| crystal | symmetry | case | theory | remark | result | lab value |
|---|---|---|---|---|---|---|
| BiNiRhSrSb | P4/nmm, No. 129 | (1,1) superlattice | SevenNet-l3i5 (machine-learned potential) | - | elastic modulus C44 16.32 GPa; highest phonon frequency at q = 0 for the cell used in the calculation 195.4 cm^-1; Poisson's ratio (Voigt–Reuss–Hill average) 0.374; polycrystalline longitudinal sound velocity 3.406 km s⁻¹; speed of sound (shear waves, polycrystal) 1.527 km s⁻¹; Debye temperature Θ_D from the average sound velocity 181.0 K | - |
| Ta5V5Ru2 | Pmmm | 1 + 1 superlattice | r2SCAN meta-GGA | - | ΔE_f -0.16 eV atom⁻¹ | - |
| CsCl-type RuSi | Pm-3m, No. 221 | - | DFT-LDA | - | atomic volume 12.1 Å³ per atom | - |
| In2Au2Sb | P-3m1, No. 164 | - | revTPSS | - | mean density of states in a window of roughly ±0.4 eV centred on E_F 0.398 states/eV per atom | - |
| antiperovskite SnSr3O | - | - | r²SCAN+rVV10 | - | atomic volume 26.9 Å³ per atom | - |
| Co3Mo2Nb | P-6m2, No. 187 | - | RPA@PBEsol | doubtful: it includes the strain energy of another functional's geometry | ΔE_f 0.28 eV atom⁻¹ | - |
| Ga2Se2S | I41md, No. 109 | - | DFT-LDA | doubtful: it includes the strain energy of another functional's geometry | ΔE_f -0.58 eV atom⁻¹ | - |
| ordered Pt3Al0.5Ga0.5 | R-3m, No. 166 | (2,2) superlattice | optPBE-vdW | doubtful: it includes the strain energy of another functional's geometry | ΔE_f -0.52 eV atom⁻¹ | - |
| Pt2TeSeS2 | P3m1, No. 156 | (1,1) superlattice | HSE06+D3(BJ) | - | theoretical E_gap 0.00 eV | - |
| CoPt3 | Pm-3m | - | RPA@PBEsol | doubtful: it includes the strain energy of another functional's geometry | ΔE_f -0.12 eV atom⁻¹ | - |
| CdSn2GeSeSTe2 | Pm, No. 6 | (2,2) superlattice | rev-vdW-DF2 | - | theoretical E_gap 0.00 eV | - |
| InCuTb2C | P4/mmm, No. 123 | - | HSE12s | - | mean density of states in a window of roughly ±0.4 eV centred on E_F 0.506 states/eV per atom; spin polarization near the Fermi level 2.06 %; maximum spin magnetic moment on a single atom 6.064 Bohr magnetons | - |
| SnZr3 | P63/mmc, No. 194 | - | r2SCAN meta-GGA | - | atomic volume 22.3 Å³ per atom | SnZr3 (Pm-3n): volume = 22.31 Å³/atom (diffraction) |
| RhCoZr4 | P4/mmm, No. 123 | (1,1) superlattice | SOGGA | - | magnetization M 0.10 μB/atom | - |
| ScLuCs2Te4 | R-3m, No. 166 | (1,1) superlattice | PET-OMat-S+D3(BJ) (machine-learned potential) | - | elastic modulus C44 22.20 GPa; Poisson's ratio (Voigt–Reuss–Hill average) 0.250; polycrystalline longitudinal sound velocity 3.134 km s⁻¹; speed of sound (shear waves, polycrystal) 1.809 km s⁻¹; Debye temperature Θ_D from the average sound velocity 181.1 K | - |
| AlPtY2 | Amm2, No. 38 | - | HSE12 | - | mean density of states in a window of roughly ±0.4 eV centred on E_F 0.640 states/eV per atom | - |
| Mn2Mo2Fe | P4/m | 1 + 1 superlattice | GGA-PBEsol | - | ΔE_f 0.11 eV atom⁻¹ | - |
| HgMgCd4Se4Te2 | Pmm2, No. 25 | (1,1) superlattice | r2SCAN meta-GGA | - | atomic volume 30.6 Å³ per atom | - |
| Ag2CaSrAsP | P3m1, No. 156 | (1,1) superlattice | PET-OMAD-S (machine-learned potential) | - | ΔE_f -0.78 eV atom⁻¹ | - |
| VFeNiPt | P4/mmm | 1 + 1 superlattice | DFT-LDA | doubtful | mean density of states in a window of roughly ±0.4 eV centred on E_F 0.927 states/eV per atom; spin polarization near the Fermi level -48.54 %; maximum spin magnetic moment on a single atom 1.750 Bohr magnetons | - |
| KRbCu2C4 | P4/mmm | 2 + 2 superlattice | DFT-LDA | doubtful | conduction-band effective mass 0.54 m_0 | - |
| PtIrSi2 | Pmc21, No. 26 | (3,3) superlattice | r2SCAN meta-GGA | - | atomic volume 14.6 Å³ per atom | - |
| Ba2MoWO8 | P2/c | 2 + 2 superlattice | TASK | - | theoretical E_gap 5.00 eV | - |
| InHfN2 | P4/mmm, No. 123 | (1,1) superlattice | HSE06 hybrid DFT | - | mean density of states in a window of roughly ±0.4 eV centred on E_F 0.237 states/eV per atom | - |